Eu2W3O12 (C2/c) | DFT (LDA) | total magnetic moment per atom 0.71 μB/atom
γ'-Bi2MoO6 | HSE06+D3 (remark: D3 may have made this false) | ion-clamped dielectric constant 4.83
Ba2BiInS5 (Cmc21) | r2SCAN+D4 | average volume per atom 27.4 Å³ per atom [experimental value: volume 27.36 Å³/atom (293 K, diffraction)]
EuIn2As2 (P63/mmc) | r2SCAN0 | calculated band gap Eg 0.94 eV [experimental value: EuIn2As2 (P63/mmc): band gap 0.1 eV (doped, infrared interband onset)]